Simulation summary

LiTaS2 (R3m)
functional: r2SCAN
volume per atom: 16 Å³ per atom

RaPdN2 (P2/m)
functional: r2SCAN
volume per atom: 21 Å³ per atom

Ni2PdO6 (P-31m)
functional: r2SCAN+rVV10
volume per atom: 10 Å³ per atom

LiThCuP2 (P3m1)
functional: r2SCAN
volume per atom: 19 Å³ per atom

YbSnSb (Cmcm)
functional: BEEF-vdW
volume per atom: 28 Å³ per atom

LiSrBiTe (P4/nmm)
functional: r2SCAN+rVV10
volume per atom: 29 Å³ per atom

KHTeO3 (P2_1)
functional: r2SCAN
volume per atom: 17 Å³ per atom

KMn4SbSe3 (I4mm)
functional: r2SCAN+rVV10
volume per atom: 24 Å³ per atom

KAs4O6(N3) (P6/mmm)
functional: r2SCAN+rVV10
volume per atom: 16 Å³ per atom

YPdP (P6_3/mmc)
functional: r2SCAN
volume per atom: 19 Å³ per atom

β-MoSi2 (P6_222)
functional: r2SCAN
volume per atom: 13 Å³ per atom
measured: MoSi2 (I4/mmm): volume = 13.42 Å³/atom (diffraction)

CaLa2H4O2 (Imm2)
functional: r2SCAN
volume per atom: 15 Å³ per atom

NaCa2SbS4 (Fmm2)
functional: r2SCAN
volume per atom: 23 Å³ per atom

Pd3TlInS2 (R-3m)
functional: r2SCAN
volume per atom: 20 Å³ per atom

AgCu2NbSe4 (P-42m)
functional: r2SCAN
volume per atom: 25 Å³ per atom

K3TlF4 (Pm-3m)
functional: HSE06
volume per atom: 20 Å³ per atom